First-principles data

| Compound | Symmetry | System | Theory | Remark | Result | lab value |
|---|---|---|---|---|---|---|
| GaRhLa | P-62m | - | GGA-PBEsol | - | volume 20.0 Å³/atom | - |
| Hg$_{3}$SiS$_{2}$F$_{6}$ | P-3m1 | - | DD-r2SCANH | - | calculated band gap 5.44 eV | - |
| ZnCd$_{3}$S$_{3}$Se | Amm2 | - | HSE | - | calculated band gap 1.88 eV | - |
| Pt$_{6}$CrV | P4/mmm | - | BEEF-vdW | - | volume 15.3 Å³/atom | - |
| MoV$_{3}$Ti$_{2}$ | R-3m | - | HSE | - | bulk modulus 183 GPa | - |
| Ga$_{3}$NbMn$_{4}$ | I4/mmm | - | r²SCAN | - | density 7.411 g/cm³; mean distance to the nearest neighbour 2.631 Å; lattice constant a 4.357 Å; lattice constant c 12.32 Å; mean distance from the Mn site to its 14 nearest neighbours 2.845 Å | - |
| CdAg$_{2}$SiSe$_{2}$Te$_{2}$ | Pc | - | PET-OMat-S (machine-learned potential) | - | energy of formation -0.26 eV/atom | - |
| In$_{4}$NP$_{3}$ | P3m1 | - | TM | - | volume 22.8 Å³/atom | - |
| Zr3Ir2PdAl3 | P-62m | - | HSEsol | - | density of states within about 0.2 eV of the Fermi level 0.316 states/eV per atom | - |
| ZnV$_{3}$N$_{2}$ | P6$_{3}$/mmc | - | r²SCAN | - | volume 10.6 Å³/atom | - |
| Ca3WO6 | Fm-3m | at 3 GPa | GGA-PBEsol | doubtful | hole mass (harmonic mean over directions) 1.462 m_e | - |
| Zn$_{2}$Rh$_{4}$Sc$_{2}$B | I4/mmm | - | GGA-PBEsol | - | bulk modulus 172 GPa | - |
| CuPdTi$_{4}$ | Cmmm | - | vdW-DF2 | - | energy of formation -0.28 eV/atom | - |
| MnPd3Ni4 | Immm | - | BEEF-vdW | - | density of states within about 0.2 eV of the Fermi level 1.143 states/eV per atom; spin polarisation near the Fermi level -73.02 %; largest spin moment on one atom 3.834 μB | - |
| MgS | P3m1 | - | r²SCAN | - | hole mass (harmonic mean over directions) 0.920 m_e | - |
| Cu$_{2}$Ag$_{2}$Pd$_{3}$ | C2/m | - | EAM (force field) | - | shear modulus (Hill average) 37.39 GPa; Young's modulus (Hill average) 103.6 GPa; Poisson's ratio (Hill average) 0.385; longitudinal speed of sound in a polycrystal 4.317 km/s; transverse speed of sound in a polycrystal 1.868 km/s; elastic Debye temperature 256.7 K | - |
| GeSi$_{5}$ | C222 | +3% biaxial strain in (001), no Poisson relaxation | GGA-PBEsol | doubtful: the gap is so narrow that the bands may be inverted | mean electron mass 0.27 m_e | - |
| FeSi$_{5}$ | I4/mcm | (001) plane strained biaxially by -3% | GGA-PBEsol | - | calculated band gap 0.00 eV | - |
| Co$_{2}$WNb$_{2}$Ti | I4mm | +3% biaxial strain in (001), no Poisson relaxation | SevenNet-0 (machine-learned potential) | - | energy relative to the unstrained cell 31.35 meV/atom; mean in-plane stress, positive in tension 10.46 GPa | - |
| MgPd5In2 | I4/mmm | - | GGA-PBEsol | - | volume 16.1 Å³/atom | - |
| ZnMgCs$_{2}$P$_{2}$ | P-4m2 | - | r²SCAN | - | energy of formation -0.64 eV/atom | - |
| Co$_{5}$Si | P-62m | - | MVS | - | density of states within about 0.2 eV of the Fermi level 0.958 states/eV per atom; spin polarisation near the Fermi level -72.30 %; largest spin moment on one atom 1.713 μB | - |
| R-niobium pentoxide | - | (100) plane strained biaxially by -1.5% | LDA | - | hole mass (harmonic mean over directions) 1.867 m_e | - |
| ordered Hf$_{0.75}$Zr$_{0.25}$O$_{2}$ | R-3m | - | GGA-PBEsol | - | volume 10.6 Å³/atom | - |
| BaAlBO3F2 | P63/m | at 12 GPa | HSE | doubtful: two programs disagree under PBEsol | hole mass (harmonic mean over directions) 3.377 m_e | - |
| AlSiO$_{3}$ | P-31m | (0001) plane strained biaxially by +1.5% | HSE | - | lattice constant a 4.780 Å; lattice constant c 5.536 Å; density 3.124 g/cm³; mean distance to the nearest neighbour 1.717 Å; shortest distance from O to its first shell of neighbours 1.669 Å; longest distance from O to its first shell of neighbours 1.669 Å | - |
| FeSn2 | Fddd | - | PET-OMat-S (machine-learned potential) | - | volume 19.3 Å³/atom | FeSn2 (I4/mcm): volume 18.97 Å³/atom (diffraction) |
| ZnMgSSe | P2/m | at a pressure of 6 GPa | r²SCAN | - | lattice constant a 6.314 Å; lattice constant b 3.640 Å; lattice constant c 6.320 Å; density 4.870 g/cm³; mean distance to the nearest neighbour 2.553 Å; shortest distance from Se to its first shell of neighbours 2.603 Å | - |
| Sc2PtAgAl4 | Amm2 | - | r²SCAN | - | calculated band gap 0.00 eV | - |
| Sn$_{2}$Ge$_{2}$SeTe$_{3}$ | Pm | under uniaxial strain of -1.6% in the [010] direction | HSE | - | calculated smallest direct gap 0.987 eV | - |
| Al$_{6}$NiTi | C2 | under uniaxial strain of -0.8% in the [100] direction | HSEsol | - | calculated band gap 0.00 eV | - |
| InCuBa | C2/m | - | r²SCAN | - | volume 28.3 Å³/atom | - |